cubic Ca2NiMoO6 in Fm-3m was studied in r²SCAN, where its magnetic moment per atom equals 0.00 Bohr magnetons per atom.
Within r²SCAN, orthorhombic Fe2PtNi in Pmm2 (-1% biaxial strain parallel to (010)) is found to have a magnetic moment per atom of 1.73 Bohr magnetons per atom.
tetragonal TiMo in P4/mmm was studied in revTPSS, where its magnetic moment per atom equals 0.14 Bohr magnetons per atom.
tetragonal Hf5CrN6 in P4/mmm was studied in SCAN, where its magnetic moment per atom equals 0.22 Bohr magnetons per atom.
orthorhombic Ba2TiRuO6 in Pmm2 was studied in LDA, where its magnetic moment per atom equals 0.00 Bohr magnetons per atom.
CoZnFe4O8 in F-43m was studied in r²SCAN, where its magnetic moment per atom equals 1.21 Bohr magnetons per atom. Experimentally, Co0.5Zn0.5Fe2O4 (alloy, Fd-3m) has a saturation moment per atom of 0.8286 μB (nanostructure, 4 K, VSM to 10 T).
Within PBEsol, tetragonal Ba2MnFeO6 in P4/mmm is found to have a magnetic moment per atom of 0.67 Bohr magnetons per atom.
Within PBEsol+U, monoclinic H4FeO2Cl2 in C2/m (+1.5% biaxial strain parallel to (010), zero out-of-plane strain) is found to have a magnetic moment per atom of 0.44 Bohr magnetons per atom. Experiment gives unstrained H4FeO2Cl2 (C2/m) a saturation moment per atom of 0.4722 μB (in a saturating field, 4 K, static-field magnetization).
cubic Sr2ScReO6 in Fm-3m (+0.75% biaxial strain parallel to (001)) was studied in PBEsol (remark: doubtful), where its magnetic moment per atom equals 0.07 Bohr magnetons per atom.
trigonal IrCo2 in P3m1 (at 3 gigapascals) was studied in PBE, where its magnetic moment per atom equals 0.00 Bohr magnetons per atom.
An ultrathin sheet of NiBr2 was studied in rSCAN, where its magnetic moment per atom equals 0.67 Bohr magnetons per atom.
Within PBEsol+U, rhombohedral BiFeO3 (at 5 gigapascals) is found to have a magnetic moment per atom of 0.00 Bohr magnetons per atom. In the lab, BiFeO3 (perovskite) shows a saturation moment per atom of 0.01 μB (in a saturating field, 5 K, weak ferromagnetism of canted antiferromagnet, epitaxial film, SQUID magnetometry).
rhombohedral PdCo3 in R-3m was studied in PW91, where its magnetic moment per atom equals 1.35 Bohr magnetons per atom.
Within PW91, orthorhombic Mn2Ni2N in Cmmm (at 12 gigapascals) is found to have a magnetic moment per atom of 1.17 Bohr magnetons per atom.
Within PBE+U, orthorhombic Na2ScMnF7 in Ima2 is found to have a magnetic moment per atom of 0.00 Bohr magnetons per atom.
MoCo3 in Pm-3m was studied in PBEsol, where its magnetic moment per atom equals 0.13 Bohr magnetons per atom.
L12 MnZn3 in Pm-3m was studied in r²SCAN (remark: not the ground state), where its magnetic moment per atom equals 0.82 Bohr magnetons per atom.
MoVSe4 in P-6m2 (on the lattice of MoVS4) was studied in rev-vdW-DF2, where its magnetic moment per atom equals 0.08 Bohr magnetons per atom.
Within PW91, an ultrathin sheet of FeI2 (both in-plane lattice constants changed by +2.4%) is found to have a magnetic moment per atom of 1.33 Bohr magnetons per atom.
Within PBEsol, orthorhombic Nb3VO8 in Cmmm (uniaxial strain ε = +2.4% along [001]) is found to have a magnetic moment per atom of 0.28 Bohr magnetons per atom.
An ultrathin sheet of VTe2 was studied in HSE06, where its magnetic moment per atom equals 0.45 Bohr magnetons per atom.
Within r²SCAN, orthorhombic Na2Ni2Ge2O7 in Ama2 is found to have a magnetic moment per atom of 0.31 Bohr magnetons per atom.
Within PBEsol+U, trigonal LiCrS2 in P-3m1 (remark: not the ground state) is found to have a magnetic moment per atom of 0.75 Bohr magnetons per atom.
cubic BiCo3F12 in Im-3m was studied in r²SCAN, where its magnetic moment per atom equals 0.25 Bohr magnetons per atom.